[DFT-r2SCAN] ZnTa2O6 [P42/mnm]: max. principal κL (300 K, BTE, r2SCAN) = 4.60 W m⁻¹ K⁻¹
[strained cells' levels (r2SCAN, without spin-orbit coupling)] ScInSe2 [R-3m], temperature: 600, bands: hse06, carriers: electrons, doping: 19: deformation potential Ξ of the conduction band = 1.6 eV
[DFT-r2SCAN] BeB2CN4(110) [I-42m]: valence band maximum below the vacuum level = 5.60 eV
[Boltzmann equation in PET-MAD, on a structure that the potential relaxed and DFT didn't] magnesium fluoride [P42/mnm], temperature: 300: off-diagonal share of the lattice thermal conductivity at 300 K in an MLIP-based BTE calculation = 2.00 %, four-phonon scattering fraction for heat-carrying phonons at 300 K (BTE, MLIP) = 8.0 %, thermal-conductivity-weighted median phonon mean free path at 300 K from the BTE with a machine-learning interatomic potential = 15.2 nm, lattice contribution to the a-axis thermal conductivity at 300 K (MLFF + BTE) = 19.20 W m⁻¹ K⁻¹, κph,b (300 K, MLIP + BTE) = 19.20 W m⁻¹ K⁻¹, lattice thermal conductivity along [001] at 300 K obtained by solving the BTE with MLIP force constants = 29.86 W m⁻¹ K⁻¹; vs experiment: thermal conductivity = 21 W/(m K) (single crystal, in the basal plane), thermal conductivity = 30 W/(m K) (single crystal, along c)
[DFT-r2SCAN] manganese germanium nitride [Pna21]: calculated bandgap energy = 1.63 eV; vs experiment: band gap = 2.5 eV (powder, diffuse reflectance)
[DFT-r2SCAN] TiSi15C16(01-12) [P3m1] (remark: may be polar): E_surf = 3.20 J/m^2
[BSE on r2SCAN] Bi4Te3S3 [R3m]: S K-edge linear dichroism = 0.06 Mb, Bethe-Salpeter exciton binding energy Eb of the first S 1s absorption peak = -1.9 eV
[DFT-r2SCAN] sodium peroxide [P-62m]: volume per atom = 12.1 Å3/atom; vs experiment: volume = 12.40 Å³/atom (diffraction)
[r2SCAN+U] Ba2Gd2Cu2Ti2O11 [Pmc21] (remark: without LO-TO splitting): ω_max(Γ) = 774 cm^-1
[DFT-r2SCAN] TlBaCu4Se4 [Cmmm], (111) surface: E_vac − EF = 4.95 eV
[TASK] GeSi9C10 [Pmm2]: calculated bandgap energy = 1.85 eV
[r2SCAN, for the best-conducting or the mean polarisation] Lu2PtTe [R-3m] (remark: above a zero of ε1 at 1.19 eV that is too damped to count): first plasmon energy Ep (best-conducting or mean polarisation) = 14.22 eV
[DFT-r2SCAN] chalcopyrite silver indium telluride: density ρ = 5.82 g/cc, E_compound − E_competing phases = -37 meV/atom, cohesion energy = 2.83 eV per atom; vs experiment: density = 6.12 g/cm³ (chalcopyrite, X-ray), cohesive energy = 2.68 eV per atom (heat of atomization)
[DFT-HSE06] LaPtSb [F-43m], temperature: 300: HSE06 BTE lattice thermal conductivity κL in the best-conducting direction at 300 K = 1.23 W m⁻¹ K⁻¹, average isotopically pure lattice thermal conductivity at 300 K (BTE, HSE06) = 1.23 W m⁻¹ K⁻¹, 4ph share of heat-carrying phonon scattering at T = 300 K in HSE06 = 19 %, HSE06 BTE mean free path Λ50 at 50% thermal conductivity accumulation at 300 K = 13.6 nm, a-axis lattice thermal conductivity at 300 K (BTE, HSE06) = 1.23 W m⁻¹ K⁻¹, κph,b (300 K, HSE06 BTE) = 1.23 W m⁻¹ K⁻¹
[DFT-HSE06] TmBiO3 [R3c] (remark: 4f levels left out): calculated bandgap energy = 4.44 eV
[DFT-PBEsol] TiTaO4 [I-4m2]: formation energy per atom = -2.90 eV per atom
[DFT-r2SCAN] Mg2BiN [P63/mmc]: elastic shear modulus = 36 GPa, Young modulus = 93 GPa
[r2SCAN0] Cs2Hf3O6(O2) [P21/m]: calculated direct band gap = 3.44 eV, density ρ = 5.53 g/cc
[DFT-HSE06] YPaO4 [I41/amd]: formation energy per atom = -3.89 eV per atom
[DFT-r2SCAN] TlGaTe2 [I4/mcm], (100) surface: E_surf = 0.19 J/m^2
[HSE06 with spin-orbit coupling] CuHgGaTe3 [Cm]: HSE06 spin splitting at the conduction band minimum = 9 meV, linear-in-k spin-splitting parameter of the conduction band edge from HSE06 = 0.98 eV Å, HSE06 Rashba fraction of the CBM spin texture = 73 %, proportion of conduction band edge spin polarization along one axis, HSE06 hybrid functional = 92 %, overall weight of one spin axis in the CB-edge spin texture with the HSE06 hybrid functional = 92 %, valley splitting energy at the top of the valence band with the HSE06 hybrid functional = 0.000 meV
[DFT-HSE06] PdPtS2 [Pmmm], temperature: 300: BTE-predicted c-direction phonon thermal conductivity κph at 300 K in HSE06 = 53.04 W m⁻¹ K⁻¹
[DFT-r2SCAN] Pd3Pt2In3 [Cmmm], (221) surface: E_surf = 1.12 J/m^2
[a learned potential, harmonic, on a structure that the potential relaxed and DFT didn't] K2GeCl4 [Pnma]: wavenumber of the lowest-lying q = 0 optical phonon computed with an ML potential (negative for an unstable mode) = -34 cm^-1, ML-potential frequency of the top Gamma-point phonon excluding the LO shift = 323 cm^-1, lowest phonon frequency at cell-doubling wavevectors from a machine-learning potential (negative if imaginary) = -33 cm^-1, wavenumber of the largest imaginary mode from a machine-learned force field (written as negative, 0 if absent) = -34 cm^-1, highest phonon wavenumber calculated with a machine-learning force field = 323 cm^-1